Simulation summary

Task: estimate the DFT-PBEsol result for Bi1 Nb1 O6 Sn2 [Amm2, No. 38].
Answer: cell volume per atom 16.4 Å3/atom

Task: estimate the MACE-MPA-0 (machine-learned potential) result for V1 Zr1 [Pm-3m, No. 221] (under uniaxial strain of +1.2% in the [001] direction).
Answer: cell volume per atom 18.6 Å3/atom

Task: estimate the SevenNet-l3i5 (machine-learned potential) result for HfZr2N3 [P-3m1] (-1% biaxial strain in the (0001) plane).
Answer: cell volume per atom 12.0 Å3/atom

Q: What does DFT-PBE give for NaCsGeF6 [F-43m]?
A: The cell volume per atom is 17.9 Å3/atom.

Task: estimate the DFT-PBEsol result for Al1 Gd2 O6 Ti1 [Fm-3m, No. 225].
Answer: cell volume per atom 10.8 Å3/atom

Task: estimate the DFT-r2SCAN result for CaRuO₃ (calcium ruthenium trioxide) [Imma, No. 74] (remark: doubtful).
Answer: cell volume per atom 11.4 Å3/atom
Experiment gives CaRuO3 (Pnma) a volume of 11.29 Å³/atom (diffraction).

Q: What does MACE-MPA-0 (machine-learned potential) give for La2GaBO6 [Fm-3m]?
A: The cell volume per atom is 10.7 Å3/atom.

Q: What does DFT (LDA) give for fcc platinum?
A: The cell volume per atom is 14.7 Å3/atom.
In the lab, it shows a volume of 15.08 Å³/atom (diffraction).

Q: What does SevenNet-0 (machine-learned potential) give for Ag2Se [Cmcm] (started as Cmcm)?
A: The cell volume per atom is 24.2 Å3/atom.
Measurements on Ag2Se (P212121) find a volume of 19.80 Å³/atom (diffraction).

Task: estimate the SevenNet-l3i5 (machine-learned potential) result for Ag2 Ge1 O4 Pd1 [I-4m2, No. 119].
Answer: cell volume per atom 12.7 Å3/atom

Task: estimate the DFT-PBE result for Co7 Nb4 W2 [R-3m, No. 166].
Answer: cell volume per atom 13.4 Å3/atom

Q: What does MACE-MPA-0 (machine-learned potential) give for ordered SnS₀.₆Se₀.₄ [Imm2, No. 44]?
A: The cell volume per atom is 27.5 Å3/atom.